With HSEsol+SOC, we obtain for Tl3Ga3S3Te2Se in P31m (remark: doubtful: the gap is so narrow that the bands may be crossed or inverted) a calculated smallest valence-to-conduction band gap at the same k-point of 0.103 eV.
With optB88-vdW, we obtain for ordered Mg0.2Zn0.8S0.2Se0.8 in I-4m2 (+2% [001] uniaxial strain, lateral dimensions fixed) a calculated smallest valence-to-conduction band gap at the same k-point of 1.348 eV.
Calculations on HfTi2SiC4 in P3m1 (+1.6% isotropic strain within the (0001) plane) with HSE06 yield a calculated smallest valence-to-conduction band gap at the same k-point of 1.648 eV.
Calculations on half-Heusler ZrPtSn with PBEsol yield a calculated smallest valence-to-conduction band gap at the same k-point of 1.620 eV.
Calculations on ordered Cd0.25Zn0.75S in Amm2 (+1.6% isotropic strain within the (001) plane) with HSE06 yield a calculated smallest valence-to-conduction band gap at the same k-point of 2.812 eV. As measured, Cd0.25Zn0.75S (alloy, P63mc) has a band gap of 3.2 eV (film, optical absorption).
Calculations on ordered In0.5Ga0.5S in Cm with HSEsol yield a calculated smallest valence-to-conduction band gap at the same k-point of 2.523 eV.
With r2SCAN, we obtain for Pb3HgSnTe5 in R3m (remark: doubtful: the gap is so narrow that the bands may be crossed or inverted) a calculated smallest valence-to-conduction band gap at the same k-point of 0.712 eV.
With HSE06, we obtain for Ga3AlBP5 in R3m (-1.5% uniaxial strain along [11-20]) a calculated smallest valence-to-conduction band gap at the same k-point of 1.506 eV, an energy difference ΔE with respect to the unstrained lattice of 2.008 meV/atom and a σ_uniaxial (tensile > 0) of -2.314 GPa.
Calculations on RbY2TlSe4 in P-6m2 with HSE06 yield a calculated smallest valence-to-conduction band gap at the same k-point of 3.328 eV and a hole effective mass (harmonic mean over directions) of 0.708 m_e.
Calculations on SiC in P-6m2 (-0.5% uniaxial strain along [11-20]) with ωB97X yield a calculated smallest valence-to-conduction band gap at the same k-point of 7.363 eV. When unstrained SiC (3C, F-43m) is measured, the smallest direct gap is 6.0 eV (298 K).
With RS-DDH, we obtain for In3AsS3 in Cm (+4.5% [001] uniaxial strain, lateral dimensions fixed) a calculated smallest valence-to-conduction band gap at the same k-point of 1.048 eV.
With HSE06, we obtain for TlPS3 in Immm (on the lattice of CsPS3) a calculated smallest valence-to-conduction band gap at the same k-point of 2.972 eV.
Calculations on SrMg5Sb4 in P-3m1 with r2SCAN yield a calculated smallest valence-to-conduction band gap at the same k-point of 1.688 eV.
Calculations on MgGaAlO4 in Imma with r2SCAN yield a calculated smallest valence-to-conduction band gap at the same k-point of 4.787 eV.
Calculations on ordered Zn0.5Hg0.5Te in P3m1 with M08-SO yield a calculated smallest valence-to-conduction band gap at the same k-point of 2.153 eV.
With AM05+U+SOC, we obtain for MgCd2BeS4 in Pm a calculated smallest valence-to-conduction band gap at the same k-point of 1.956 eV.
Calculations on ZnHfN2 in P3m1 (10 GPa) with QSGW yield a calculated smallest valence-to-conduction band gap at the same k-point of 4.204 eV.
Calculations on AgMg2GaTe4 in I-42m with HSEsol+SOC yield a calculated smallest valence-to-conduction band gap at the same k-point of 1.790 eV.
With TASK, we obtain for Y2C3N6 in C2/m a calculated smallest valence-to-conduction band gap at the same k-point of 3.922 eV.
Calculations on Al3BN2As2 in Cm with HSE06 yield a calculated smallest valence-to-conduction band gap at the same k-point of 0.655 eV.
With DSH, we obtain for CsNaOsO4 in I-4 a calculated smallest valence-to-conduction band gap at the same k-point of 5.165 eV.
With DD-RSH-CAM, we obtain for Cd2Zn4SeS5 in P1 (+2% uniaxial strain along [001]) a calculated smallest valence-to-conduction band gap at the same k-point of 3.172 eV.
Calculations on half-Heusler TaRhSn (+3% isotropic strain within the (001) plane) with LDA+SOC yield a calculated smallest valence-to-conduction band gap at the same k-point of 0.814 eV.
With HSE06, we obtain for InAlPAs in R3m a calculated smallest valence-to-conduction band gap at the same k-point of 2.045 eV.
With DD-r2SCANH, we obtain for AlB2N3 in Cm (16 GPa) a calculated smallest valence-to-conduction band gap at the same k-point of 5.268 eV.
With PBEsol, we obtain for Li2O in Fm-3m a calculated smallest valence-to-conduction band gap at the same k-point of 5.345 eV.
Calculations on HgCN2 in P2_1/c (-1.5% isotropic strain within the (010) plane) with r2SCAN+rVV10 yield a calculated smallest valence-to-conduction band gap at the same k-point of 2.295 eV.
Calculations on ordered RbGaSi0.5Ge0.5 in P-6m2 (+2% isotropic strain within the (0001) plane) with B1WC yield a calculated smallest valence-to-conduction band gap at the same k-point of 0.690 eV.
With LC-ωPBE, we obtain for Rb2SrCdCl6 in Fm-3m a calculated smallest valence-to-conduction band gap at the same k-point of 11.21 eV.
With TPSSh, we obtain for Ba2AuN in R3m a calculated smallest valence-to-conduction band gap at the same k-point of 1.321 eV.
Calculations on LaInO3 in P63/mmc (+2.4% biaxial strain in the (0001) plane, other dimensions held) with M06 yield a calculated smallest valence-to-conduction band gap at the same k-point of 4.017 eV.
Calculations on Mg3Zn2S3Se2 in R3m with DD-r2SCANH yield a calculated smallest valence-to-conduction band gap at the same k-point of 3.916 eV.